Computed values

CaB2GeO6 (space group R-3); DFT-r2SCAN; softest optical mode frequency at q = 0 (negative if unstable): 186.8 1/cm; orientation-averaged phonon thermal conductivity at 300 K: 13.25 W m⁻¹ K⁻¹; κL (⊥ c, 300 K): 15.67 W m⁻¹ K⁻¹; κL,c(300 K): 8.401 W m⁻¹ K⁻¹; direction-averaged lattice contribution to the thermal conductivity at 300 K with every element isotopically pure: 13.55 W m⁻¹ K⁻¹
delafossite CuInO2 (space group R-3m), -1.5% uniaxial strain along [11-20]; DFT-r2SCAN; softest optical mode frequency at q = 0 (negative if unstable): 127.2 1/cm
MgFeO2 (space group P4/mmm); DFT-PBEsol; softest optical mode frequency at q = 0 (negative if unstable): 204.4 1/cm
Zn2SiO4 (space group I-42m), -0.5% [001] uniaxial strain; DFT-HSE06; calculated electronic band gap: 4.6 eV; vs experimental value: unstrained Zn2SiO4 (willemite, R-3): band gap = 5.4 eV
MgZr2N (space group R3m); DFT-PBEsol; heat of formation: -1.0 eV per atom
Y6InBiO2 (space group Fm-3m), +0.5% uniaxial strain along [110]; PET-OMAD-S (machine-learned potential) (remark: without LO-TO splitting); highest optical phonon frequency at Γ: 419 1/cm
Mg2TiTaN4 (space group P2/m); vdW-DF-cx; calculated electronic band gap: 0.0 eV
MoP (space group Cmcm); DFT (LDA); mean atomic volume: 14 Å3/atom; vs experimental value: MoP (P-6m2): volume = 14.35 Å³/atom (diffraction)
Zr3BC3 (space group P4/mmm); PET-OMAD-S (machine-learned potential); softest optical mode frequency at q = 0 (negative if unstable): 129.3 1/cm
wurtzite AlN (space group P63mc); PBEsol+D3(BJ); calculated electronic band gap: 4.2 eV; vs experimental value: band gap = 5.9 eV (wurtzite, 300 K)
Ra2ZnTeO6 (space group Fm-3m); DFT-HSE06; calculated lowest direct bandgap: 2.381 eV; G_VRH: 38.15 GPa; modulus of elasticity (Hill average): 103.7 GPa; c11: 133.2 GPa; c12: 116.6 GPa; c44: 91.15 GPa
Ba2IrZnN (space group P4/mmm), +1% [110] uniaxial strain; DFT-HSE06 (remark: without LO-TO splitting); highest optical phonon frequency at Γ: 795 1/cm
beta-V2O5; DFT (LDA) (remark: doubtful: it includes the strain energy of another functional's geometry); heat of formation: -2.6 eV per atom; vs experimental value: V2O5 (Pmmn): formation enthalpy = -1550.6 kJ/mol (298.15 K, combustion calorimetry)
Cs2RbTlPd2S4 (space group Cm); DFT-HSE06; calculated electronic band gap: 2.2 eV
Ti2Ta5Mo (space group I4/mmm); DFT-PBEsol; mean atomic volume: 17 Å3/atom
MgHg2STe2 (space group P3m1); PET-OMat-S (machine-learned potential); bulk modulus K: 37 GPa
Zr2MoC (space group P-6m2); r²SCAN+SOC; heat of formation: -0.3 eV per atom
Sc3Cu2Sn3 (space group P-62m); DFT-PBEsol; density of states within about 0.2 eV of the Fermi energy: 0.656 states/eV per atom; G_VRH: 47.88 GPa; modulus of elasticity (Hill average): 119.0 GPa; c11: 136.1 GPa; c12: 38.78 GPa; c13: 60.88 GPa
ordered LiCl0.75Br0.25 (space group Pm-3m), biaxial ε∥ = -1.2%, (001) plane; DFT-PBEsol; calculated electronic band gap: 6.0 eV
NbVPt2 (space group P4/mmm); DFT-HSE06; c13: 152.9 GPa; c33: 485.6 GPa; c44: 161.0 GPa; Poisson's ratio from the Hill-averaged bulk and shear moduli: 0.271; polycrystalline longitudinal sound velocity: 5.526 km s⁻¹; transverse acoustic velocity vT in polycrystalline form: 3.096 km s⁻¹
ScAgTe2 (space group R3m); BEEF-vdW; mean atomic volume: 30 Å3/atom
NbWSe4 (space group Cm), keeping the NbWTe4 lattice; rVV10; softest optical mode frequency at q = 0 (negative if unstable): -35.21 1/cm
CsTlO2 (space group R-3m), biaxial ε∥ = -0.75%, (0001) plane; DFT-PBEsol; softest optical mode frequency at q = 0 (negative if unstable): 51.76 1/cm; relative permittivity εr (electronic contribution, averaged over directions): 5.625; mean long-wavelength refractive index: 2.372
Ti6Mn3TlCd2 (space group Cmmm); DFT-PBEsol; heat of formation: -0.2 eV per atom
La2InCuSi2 (space group P-6m2), keeping the La2AgCuSi2 lattice; DFT-r2SCAN (remark: doubtful: two programs disagree under PBEsol); c-axis Drude plasma frequency: 1.950 eV; ρ0 × λ (∥ c): 32.27 10⁻¹⁶ Ω m²
NdRh2Pt3 (space group Cmmm); DFT-HSE06 (remark: doubtful); density of states within about 0.4 eV of the Fermi energy: 0.521 states/eV per atom
rhombohedral BaTiO3, +1.5% [11-20] uniaxial strain; SevenNet-l3i5 (machine-learned potential); ΔE vs. the undeformed cell: 0.372 meV/atom; uniaxial stress (tension positive): 0.621 GPa
TiRu3 (space group Pm-3m); DFT-PBEsol; bulk modulus K: 276 GPa
YNaSTe (space group Cmmm); DFT-r2SCAN; relative permittivity εr (electronic contribution, averaged over directions): 6.398; mean long-wavelength refractive index: 2.530
WIr2Cu (space group I4/mmm); DFT-r2SCAN (remark: without LO-TO splitting); highest optical phonon frequency at Γ: 215 1/cm
RhPtNiAl3 (space group P3m1); DFT-r2SCAN; density of states within about 0.2 eV of the Fermi energy: 0.495 states/eV per atom; Drude plasma energy ħω_p averaged over directions: 6.327 eV; ωp (basal plane): 6.292 eV; c-axis Drude plasma frequency: 6.398 eV; ⟨ρλ⟩ (orientational average): 8.739 10⁻¹⁶ Ω m²; ρλ perpendicular to the c-axis: 8.891 10⁻¹⁶ Ω m²
ordered Cs0.25Rb0.75HSe (space group P1), -2% [100] uniaxial strain; DFT-r2SCAN; static εr: 6